Calculated properties

At the MACE-MPA-0 (machine-learned potential) level, Ta2WN3 in P3, No. 143 shows a Voigt–Reuss–Hill shear modulus of 74.00 GPa, a VRH-averaged elastic modulus E of 204.6 GPa, an elastic constant C11 of 411.7 GPa, an elastic constant C12 of 293.2 GPa, an elastic constant C13 of 203.4 GPa and an elastic constant C33 of 398.3 GPa. At the SevenNet-0 (machine-learned potential) level, La3Si2N3O4 in I-4m2 shows a Voigt–Reuss–Hill shear modulus of 93.92 GPa, a VRH-averaged elastic modulus E of 239.5 GPa, an elastic constant C11 of 293.1 GPa, an elastic constant C12 of 174.6 GPa, an elastic constant C13 of 126.6 GPa and an elastic constant C33 of 205.1 GPa. At the PET-OMat-S (machine-learned potential) level, CdHgNi4O8 in I-4m2, No. 119 shows a Voigt–Reuss–Hill shear modulus of 39.19 GPa, a VRH-averaged elastic modulus E of 106.1 GPa, an elastic constant C11 of 184.2 GPa, an elastic constant C12 of 52.77 GPa, an elastic constant C13 of 119.6 GPa and an elastic constant C33 of 166.0 GPa. According to DFT (PBE), zinc-blende MgS has a Voigt–Reuss–Hill shear modulus of 19.75 GPa, a VRH-averaged elastic modulus E of 53.01 GPa, an elastic constant C11 of 70.17 GPa, an elastic constant C12 of 48.65 GPa and an elastic constant C44 of 29.64 GPa. At the PET-MAD-S 1.6 (machine-learned potential) level, InGaAlP3 in P3m1, No. 156 (cell parameters taken from InGaAlAs3) shows a Voigt–Reuss–Hill shear modulus of 38.12 GPa, a VRH-averaged elastic modulus E of 90.26 GPa, an elastic constant C11 of 102.5 GPa, an elastic constant C12 of 23.21 GPa, an elastic constant C13 of 15.31 GPa and an elastic constant C33 of 115.6 GPa. According to SevenNet-l3i5 (machine-learned potential), Nb8C5 in R-3m has a Voigt–Reuss–Hill shear modulus of 85.48 GPa, a VRH-averaged elastic modulus E of 222.6 GPa, an elastic constant C11 of 303.6 GPa, an elastic constant C12 of 112.0 GPa, an elastic constant C13 of 135.1 GPa and an elastic constant C33 of 319.3 GPa. At the MACE-MPA-0 (machine-learned potential) level, ZrVN2 in P4/mmm, No. 123 shows a Voigt–Reuss–Hill shear modulus of 100.7 GPa, a VRH-averaged elastic modulus E of 263.6 GPa, an elastic constant C11 of 364.9 GPa, an elastic constant C12 of 171.3 GPa, an elastic constant C13 of 144.3 GPa and an elastic constant C33 of 421.0 GPa. At the PET-OMat-S (machine-learned potential) level, Ni4GeSi3 in R3 shows a Voigt–Reuss–Hill shear modulus of 34.64 GPa, a VRH-averaged elastic modulus E of 97.04 GPa, an elastic constant C11 of 231.3 GPa, an elastic constant C12 of 130.8 GPa, an elastic constant C13 of 135.8 GPa and an elastic constant C33 of 202.0 GPa. According to SevenNet-0 (machine-learned potential), BaPbSn2O6 in Pmm2, No. 25 has a Voigt–Reuss–Hill shear modulus of 72.40 GPa and a VRH-averaged elastic modulus E of 182.2 GPa. According to PBE+U, NiO in Fm-3m, No. 225 (remark: not the ground state) has a Voigt–Reuss–Hill shear modulus of 97.81 GPa, a VRH-averaged elastic modulus E of 248.9 GPa, an elastic constant C11 of 323.9 GPa, an elastic constant C12 of 111.1 GPa, an elastic constant C44 of 92.50 GPa and a maximum site-projected spin moment of 1.815 Bohr magnetons. When NiO (Fm-3m) is measured, the shear modulus is 90.77 GPa (single crystal, 298 K), the Young's modulus is 220 GPa (298 K, fully dense), the C11 is 271 GPa (298 K, ultrasonic), the C12 is 125 GPa, the C44 is 110 GPa and the ordered moment is 1.77 μB (for Ni). According to MACE-MPA-0 (machine-learned potential), ZnCdFe4O8 in F-43m, No. 216 (remark: not the ground state) has a Voigt–Reuss–Hill shear modulus of 62.19 GPa, a VRH-averaged elastic modulus E of 164.6 GPa, an elastic constant C11 of 210.3 GPa, an elastic constant C12 of 127.8 GPa, an elastic constant C44 of 81.94 GPa and a Poisson's ratio from the Hill-averaged bulk and shear moduli of 0.323. At the MACE-MPA-0 (machine-learned potential) level, RuRhCo8 in P3m1, No. 156 shows a Voigt–Reuss–Hill shear modulus of 102.0 GPa, a VRH-averaged elastic modulus E of 263.2 GPa, an elastic constant C11 of 366.8 GPa, an elastic constant C12 of 153.2 GPa, an elastic constant C13 of 112.0 GPa and an elastic constant C33 of 391.1 GPa. According to GFN1-xTB (tight binding), Al4NPAs2 in I-4, No. 82 has a Voigt–Reuss–Hill shear modulus of 35.12 GPa, a VRH-averaged elastic modulus E of 91.01 GPa, an elastic constant C11 of 108.7 GPa, an elastic constant C12 of 58.14 GPa, an elastic constant C13 of 59.35 GPa and an elastic constant C33 of 97.85 GPa. At the DFT (PBEsol) level, B2AlAsSb2 in P3m1 shows a Voigt–Reuss–Hill shear modulus of 61.96 GPa, a VRH-averaged elastic modulus E of 150.9 GPa, an elastic constant C11 of 181.8 GPa, an elastic constant C12 of 43.22 GPa and an elastic constant C13 of 36.77 GPa. According to DFT (PBEsol), Cs2Pt in P63/mmc, No. 194 has a Voigt–Reuss–Hill shear modulus of 7.03 GPa, a VRH-averaged elastic modulus E of 18.70 GPa, an elastic constant C11 of 32.67 GPa, an elastic constant C12 of 25.21 GPa and an elastic constant C13 of 10.13 GPa. At the vdW-DF-cx level, ZnO shows a Voigt–Reuss–Hill shear modulus of 35.13 GPa, a VRH-averaged elastic modulus E of 97.63 GPa, an energy difference ΔE with respect to the zincblende phase of -15.07 meV per atom, a transverse wave speed cT in a polycrystalline solid of 2.505 km s⁻¹ and an elastic Debye temperature θD of 367.5 K. In experiments on it, the shear modulus is 44.2 GPa (zincite, polycrystal, 298 K, 99% dense, ultrasonic interferometry), the Young's modulus is 122 GPa (hexagonal, polycrystal, 293 K), the transverse speed of sound is 2.84 km/s (293 K) and the Debye temperature is 414 K (calorimetric, T→0 limit from published cryogenic heat capacities). According to PBE+D3(BJ), hexagonal ZnTe in P63mc, No. 186 has a Voigt–Reuss–Hill shear modulus of 22.31 GPa, a VRH-averaged elastic modulus E of 58.23 GPa, an elastic constant C11 of 82.32 GPa, an elastic constant C12 of 37.84 GPa and an elastic constant C13 of 28.31 GPa. When ZnTe (F-43m) is measured, the shear modulus is 23.4 GPa and the Young's modulus is 61.1 GPa. At the PET-MAD-S 1.6 (machine-learned potential) level, ReMoO6 in P21/m shows a Voigt–Reuss–Hill shear modulus of 86.29 GPa and a VRH-averaged elastic modulus E of 222.7 GPa. According to MACE-MPA-0 (machine-learned potential), Ru2PtNiSi4 in Pm, No. 6 has a Voigt–Reuss–Hill shear modulus of 91.13 GPa and a VRH-averaged elastic modulus E of 235.4 GPa. At the DFT (PBEsol) level, BaMg2Bi2 in P-3m1, No. 164 shows a Voigt–Reuss–Hill shear modulus of 22.49 GPa, a VRH-averaged elastic modulus E of 55.69 GPa, an elastic constant C11 of 66.62 GPa, an elastic constant C12 of 21.09 GPa and an elastic constant C13 of 21.04 GPa. At the PET-OMAD-S (machine-learned potential) level, ScAs in Fm-3m, No. 225 (cell parameters taken from ScSb) shows a Voigt–Reuss–Hill shear modulus of 31.38 GPa, a VRH-averaged elastic modulus E of 73.30 GPa, an elastic constant C11 of 70.50 GPa, an elastic constant C12 of 19.94 GPa, an elastic constant C44 of 36.26 GPa and a Poisson's ratio from the Hill-averaged bulk and shear moduli of 0.168. At the MACE-MPA-0 (machine-learned potential) level, Fe2CoMn in P4/mmm, No. 123 shows a Voigt–Reuss–Hill shear modulus of 59.60 GPa, a VRH-averaged elastic modulus E of 153.4 GPa, an elastic constant C11 of 237.7 GPa, an elastic constant C12 of 0.66 GPa, an elastic constant C13 of 112.3 GPa and an elastic constant C33 of 163.6 GPa. According to MACE-MPA-0 (machine-learned potential), InLiO in P4/mmm, No. 123 has a Voigt–Reuss–Hill shear modulus of 31.24 GPa, a VRH-averaged elastic modulus E of 81.83 GPa and a largest normal-mode wavenumber at the simulation cell's Brillouin-zone center of 362.3 1/cm. According to SevenNet-0 (machine-learned potential), BaTaO3 in Pm-3m, No. 221 has a Voigt–Reuss–Hill shear modulus of 78.24 GPa, a VRH-averaged elastic modulus E of 203.4 GPa, an elastic constant C11 of 312.5 GPa, an elastic constant C12 of 97.74 GPa and an elastic constant C44 of 63.17 GPa. At the PET-OMAD-S (machine-learned potential) level, Mg2CdPAs in P3m1, No. 156 shows a Voigt–Reuss–Hill shear modulus of 24.57 GPa, a VRH-averaged elastic modulus E of 64.82 GPa, an elastic constant C11 of 101.8 GPa, an elastic constant C12 of 54.00 GPa, an elastic constant C13 of 34.02 GPa and an elastic constant C33 of 93.35 GPa. At the CHGNet 0.3.0 (machine-learned potential) level, tetragonal SrCuO2 shows a Voigt–Reuss–Hill shear modulus of 52.38 GPa, a VRH-averaged elastic modulus E of 134.8 GPa, an elastic constant C11 of 218.6 GPa, an elastic constant C12 of 114.9 GPa, an elastic constant C13 of 51.49 GPa and an elastic constant C33 of 131.1 GPa. At the MACE-MPA-0 (machine-learned potential) level, Ti3V3Al2C4 in P3m1 shows a Voigt–Reuss–Hill shear modulus of 127.4 GPa, a VRH-averaged elastic modulus E of 314.9 GPa, an elastic constant C11 of 376.1 GPa, an elastic constant C12 of 121.8 GPa, an elastic constant C13 of 115.9 GPa and an elastic constant C33 of 334.2 GPa. At the PET-OMat-S (machine-learned potential) level, Nb2WMoO8 in Pmmm (remark: doubtful: it relaxed to a cell whose proportions differ from the given one's by over 8%) shows a Voigt–Reuss–Hill shear modulus of 68.01 GPa and a VRH-averaged elastic modulus E of 183.8 GPa. According to PET-OMat-S (machine-learned potential), BaSr2Mn3O9 in P-3m1, No. 164 (remark: not the ground state) has a Voigt–Reuss–Hill shear modulus of 81.59 GPa, a VRH-averaged elastic modulus E of 197.5 GPa, an elastic constant C11 of 230.9 GPa, an elastic constant C12 of 60.28 GPa, an elastic constant C13 of 50.65 GPa and an elastic constant C33 of 237.5 GPa. At the PET-OMat-S (machine-learned potential) level, Y2CN in R-3m, No. 166 shows a Voigt–Reuss–Hill shear modulus of 73.63 GPa, a VRH-averaged elastic modulus E of 186.0 GPa, an elastic constant C11 of 219.5 GPa, an elastic constant C12 of 94.34 GPa, an elastic constant C13 of 78.59 GPa and an elastic constant C33 of 235.0 GPa. At the MACE-MPA-0+D3(BJ) (machine-learned potential) level, LiBiHf2O6 in C2/m, No. 12 shows a Voigt–Reuss–Hill shear modulus of 24.32 GPa, a VRH-averaged elastic modulus E of 58.64 GPa, a Poisson's ratio from the Hill-averaged bulk and shear moduli of 0.206, a longitudinal wave velocity of the polycrystalline aggregate of 3.003 km s⁻¹, a transverse wave speed cT in a polycrystalline solid of 1.828 km s⁻¹ and an elastic Debye temperature θD of 242.4 K. At the DFT (PBEsol) level, Sc5InN6 in P4/mmm, No. 123 shows a Voigt–Reuss–Hill shear modulus of 146.5 GPa, a VRH-averaged elastic modulus E of 355.1 GPa, an elastic constant C11 of 417.0 GPa, an elastic constant C12 of 92.33 GPa, an elastic constant C13 of 114.8 GPa and an elastic constant C33 of 374.5 GPa.